Sr3CoIrO6 (R-3c): theory against experiment

Lattice constant a. Experiment gives 9.598 Å (4 K, neutron powder diffraction) and 9.621 Å (X-ray powder diffraction). Calculations give 9.551 Å with PBEsol and 9.618 Å with r2SCAN.

Lattice constant c. In the lab it is 11.154 Å (X-ray powder diffraction) and 11.138 Å (4 K, neutron powder diffraction). Calculations give 11 Å with PBEsol and 11.01 Å with r2SCAN.